First-principles data

Q: What does PBE give for a (110)-oriented ScTaFeCo surface in P4mm (8.7 Å thick)?
A: The work function φ is 4.1 eV.

Q: What does PBE+D3(BJ) give for a (001)-oriented cubic strontium disilicide surface (8.2 Å thick)?
A: The work function φ is 3.2 eV.

Task: estimate the PBE+D3(BJ) result for a (0001)-oriented hcp elemental magnesium surface (15.5 Å thick).
Answer: work function φ 3.7 eV
Measurements on it find a work function of 3.84 eV (hcp, (0001) face).

Q: What does WC give for a (010) film of FeB (about 7 Å thick, with Co for the outermost Fe)?
A: The work function φ is 5.1 eV.

Task: estimate the PBE result for a (10-10)-oriented CuNiTe2 surface in P-3m1 (7.2 Å thick).
Answer: work function φ 4.7 eV

Task: estimate the PBEsol result for the (101) surface of InTe in I4/mcm (10.8 Å film).
Answer: work function φ 4.2 eV

Task: estimate the PBEsol result for a (010)-oriented WPtNi surface in Imm2 (3.8 Å thick).
Answer: work function φ 5.3 eV

Task: estimate the r2SCAN result for a (110)-oriented CoPtNi surface in I4mm (3.7 Å thick).
Answer: work function φ 5.1 eV

Task: estimate the r2SCAN result for the (0001) surface of Pt2Ga3 in P-3m1 (5.3 Å film).
Answer: work function φ 4.7 eV

Q: What does PBE give for a (100)-oriented BaFe2S4 surface in I4/m (10.9 Å thick) (remark: doubtful)?
A: The work function φ is 4.4 eV.

Task: estimate the PBEsol result for a (100)-oriented TiNbO4 surface in Cmmm (9.9 Å thick).
Answer: work function φ 4.8 eV

Task: estimate the PBEsol result for a (11-20)-oriented film of AlCu (roughly 8 angstroms thick).
Answer: work function φ 4.2 eV

Task: estimate the PBEsol result for the (110) surface of Mn2CuAl in Pmmm (4.3 Å film).
Answer: work function φ 4.7 eV

Task: estimate the rev-vdW-DF2 result for a (100)-oriented Pd2GeSi surface in Pmn21 (6.9 Å thick).
Answer: work function φ 4.7 eV

Q: What does revPBE give for a (11-20)-oriented PtCoOSe surface in R3m (7.9 Å thick)?
A: The work function φ is 4.6 eV.

Q: What does PBEsol give for a (010)-oriented Hf2ZrMoC4 surface in C2/m (4.9 Å thick)?
A: The work function φ is 3.5 eV.

Q: What does PBEsol give for the (010) surface of Fe2Co in Fmmm (9.9 Å film)?
A: The work function φ is 5.0 eV.

Q: What does r2SCAN give for a freestanding sheet of WMoTe4 in Pmn21 (2-layer stack)?
A: The work function φ is 4.6 eV.

Task: estimate the LDA result for the (10-10) surface of Mg2Sn in P-62m (14.6 Å film).
Answer: work function φ 3.8 eV

Task: estimate the PBE result for a (010)-oriented FeNiB2 surface in Pmc21 (7.9 Å thick) (remark: doubtful).
Answer: work function φ 5.1 eV

Task: estimate the PBEsol result for a (10-10)-oriented tantalum(III) nitride surface in P63/mmc (7.5 Å thick).
Answer: work function φ 4.4 eV
As measured, TaN (phase not stated) has a work function of 4.3 eV (film, approximate, gate metal).

Task: estimate the PBE+D3(BJ) result for a (010)-oriented film of Ba2GeSi (ca. 8 Å thick, in the ordered crystal's own setting, outermost Si sites occupied by As).
Answer: work function φ 3.1 eV

Q: What does vdW-DF-cx give for a (111)-oriented CuRu3 surface in Pm-3m (4.3 Å thick)?
A: The work function φ is 5.1 eV.

Q: What does PBEsol give for the (111) surface of Ir2P in Fm-3m (16.1 Å film)?
A: The work function φ is 5.1 eV.

Q: What does revPBE give for the (001) surface of beta-tin Si in I41/amd (4.6 Å film)?
A: The work function φ is 3.7 eV.
Experimentally, Si (Fd-3m) has a work function of 4.85 eV (single crystal, (001) face, 2x1 reconstructed clean surface).

Q: What does optB88-vdW give for the (010) surface of ZrTiSi4 in Amm2 (7.1 Å film)?
A: The work function φ is 4.6 eV.

Task: estimate the PBE result for a (100)-oriented Cs2ZrPAs surface in Immm (10.4 Å thick).
Answer: work function φ 2.8 eV

Q: What does PBE give for the (100) surface of Ni2GaAs in Pmn21 (6.9 Å film)?
A: The work function φ is 4.6 eV.

Q: What does LDA+U give for a freestanding sheet of CuSnO2 in P4mm (2-layer stack) (remark: doubtful)?
A: The work function φ is 5.3 eV.

Task: estimate the RPBE result for a (11-20)-oriented ScInGaN3 surface in P3m1 (7.9 Å thick) (remark: doubtful).
Answer: work function φ 3.9 eV

Task: estimate the PBEsol result for a (100) film of TiAl4 (about 11 Å thick ({210} on the underlying cubic axes), with Ag for the outermost Al).
Answer: work function φ 4.5 eV

Task: estimate the PBE result for a freestanding sheet of Sn3H (outermost H replaced by Br).
Answer: work function φ 5.8 eV